With LAK, we obtain for LaPO4 (P21/c) a C33 of 182 GPa, a C44 of 45.3 GPa and a C66 of 45.0 GPa. Calculations on LaNiO2 (P4/mmm) with HSEsol yield a calculated energy gap of 0.00 eV. Calculations on Cu3Au-type PdAu3 with DFT-PBE yield an a of 4.100 Å. Calculations on Yb2CdS4 thiospinel with vdW-DF-cx yield a spin contribution to the Yb magnetic moment of 0.44 μ_B. With G0W0 and the Wannier-Mott model, for the lowest exciton, which may be dark or indirect, we obtain for zinc-blende InAs (#216) (structure from r2SCAN with the rVV10 vdW correction) (remark: with the binding by the Wannier–Mott model) a calculated optical gap E_opt of 0.34 eV. Experimentally, it has a band gap of 0.36 eV (sphalerite, at Γ). Calculations on D022 VNi3 (I4/mmm) with r2SCAN0 yield a magnetization M of 0.12 μ_B/atom. Calculations on gupeiite (Fe3Si) with DFT-r2SCAN yield a volume per atom of 11.1 Å³ per atom. Measurements on it find a volume of 11.34 Å³/atom (diffraction). Calculations on Na2ZnGe2S6 (#9) (using the r²SCAN-relaxed structure) with DD-r2SCANH with spin-orbit coupling yield a calculated energy gap of 4.26 eV. When it is measured, the band gap is 3.25 eV.